First-principles data

According to rVV10, SnPt₂S₂Te₄ (space group No. 12) has a calculated bandgap of 0.00 eV.
According to r2SCAN, ScRuZn₂ (space group No. 139) (cell parameters taken from YRuZn₂) has an electron-phonon resistivity at 300 K of 24.1 μΩ cm.
At the HSE12s level, HfNiSi2 (space group Pmn21) shows an average volume per atom of 13.9 A^3/atom.
According to HSE06, MoPt2-type WPt₂ (under 4 GPa pressure) has a wavenumber of the lowest-lying optical phonon at the Brillouin zone centre (negative if imaginary) of 117.1 cm-1.
At the HSE06 level, Ti₆BAs₂ (space group No. 189) shows an incompressibility of 162 GPa.
According to PET-OMat-S (machine-learned potential), KIn₃As₂Te₂ (space group No. 115) (remark: doubtful: the cell is unstable against strain in DFT) has an elastic modulus C11 of 52.87 GPa, an elastic modulus C12 of 9.04 GPa, an elastic modulus C13 of 21.31 GPa, an elastic modulus C33 of 49.50 GPa and an elastic modulus C44 of -19.79 GPa.
According to PBEsol, zinc-blende InSb (space group F-43m) has an average volume per atom of 34.6 A^3/atom. Experimentally, InSb (F-43m) has a volume of 33.85 Å³/atom (diffraction).
According to r2SCAN, NiSn₂ (space group No. 225) has an average volume per atom of 20.0 A^3/atom.